Calculated properties

WC run on C3 Fe17 Sc2 (R3̄m) finished: magnetic moment = 1.27 μB per atom
r²SCAN run on L10 PdFe (P4/mmm) finished: magnetic moment = 1.72 μB per atom [expt.: Fe0.5Pd0.5 (alloy, Fm-3m): saturation moment per atom 1.604 μB]
PBE run on Mn1 P1 Sc1 (I4₁md) finished: magnetic moment = 0.00 μB per atom
PBE run on Co2 Ge3 Zr3 (Cmcm) finished: magnetic moment = 0.09 μB per atom
r²SCAN run on cobalt blue (CoAl₂O₄) finished: magnetic moment = 0.00 μB per atom
PBE run on Ag1 Co1 Cu1 Pd1 (P3m1), +2.4% (0001) biaxial strain finished: magnetic moment = 0.51 μB per atom
PBEsol run on Co1 Fe2 Pd1 (Cmcm) finished: magnetic moment = 1.83 μB per atom
PBE+D3(BJ) run on Br1 Fe2 P1 (P4mm), magnetic moments reversed on every other (110) plane finished: magnetic moment = 0.00 μB per atom
PBE run on Fe1 Li3 N2 (Ibam), sheared by +1.8% between the [001] and [100] axes finished: magnetic moment = 0.16 μB per atom
TPSS run on Co1 Ir1 Ni1 Ta1 (Pmmm) finished: magnetic moment = 0.19 μB per atom
PBE+U run on Fe2 Mn2 O9 Ta2 (P3̄c1) finished: magnetic moment = 0.00 μB per atom
r²SCAN run on Cs4Mn3NiF12 (R-3m) finished: magnetic moment = 0.35 μB per atom
AM05 run on Fe1 La2 O6 Ti1 (P4/mmm) finished: magnetic moment = 0.33 μB per atom
PBE run on Bi1 O6 Ru1 Sr2 (P4/mmm), keeping the Sr₂RuNbO₆ lattice finished: magnetic moment = 0.17 μB per atom
PBE run on Co2 Mn3 Ni1 (Cmmm) finished: magnetic moment = 2.13 μB per atom
PBE+U run on Cr2 O7 Rb2 Sc2 (P3̄m1) finished: magnetic moment = 0.45 μB per atom
revPBE run on D022 VPd₃ (I4/mmm) finished: magnetic moment = 0.18 μB per atom
PBEsol run on Ni4 Pt3 (C2/m), FM spin arrangement finished: magnetic moment = 0.57 μB per atom
PBE run on Fe5 Ni1 (R3̄m), -1.6% (112̄0) biaxial strain finished: magnetic moment = 2.29 μB per atom
PBEsol run on FeNiHf2O6 (R3), +4.5% biaxial strain in the (0001) plane, other dimensions held finished: magnetic moment = 0.60 μB per atom
HSEsol run on rhombohedral CrCl₃ finished: magnetic moment = 0.00 μB per atom [expt.: saturation moment per atom 0.75 μB (rhombohedral low-temperature phase, in a saturating field, 2 K, magnetization)]
PBE+U run on Cd2 O6 Sb1 V1 (Cmc2₁) finished: magnetic moment = 0.00 μB per atom
r²SCAN run on Li2 Se2 V1 (P4̄m2), sheared by +6.75% between the [001] and [100] axes finished: magnetic moment = 0.60 μB per atom
PBEsol run on CrTiNbN3 (P-3m1) finished: magnetic moment = 0.34 μB per atom
LDA run on RbTiOSe (Pmm2) finished: magnetic moment = 0.25 μB per atom
r2SCAN+rVV10 run on Bi1 Mn1 O2 S1 (P4mm) finished: magnetic moment = 0.80 μB per atom
PBE run on Bi1 Fe2 O6 Ti1 (R3), at 6 GPa finished: magnetic moment = 0.01 μB per atom
PBE+U run on Fe1 O7 Si2 Y1 (C2) finished: magnetic moment = 0.00 μB per atom
r²SCAN run on Cr1 O7 Ru1 Sr3 (Amm2) finished: magnetic moment = 0.01 μB per atom
PBE run on O6 Ru1 Sr2 Zr1 (C2/m), -1.5% [100] uniaxial strain finished: magnetic moment = 0.20 μB per atom
rev-vdW-DF2 run on FeWS3Se (P3m1), at 0.5 GPa finished: magnetic moment = 0.28 μB per atom
PBE+D3(BJ) run on Re1 S1 Te1 (P6̄m2) finished: magnetic moment = 0.08 μB per atom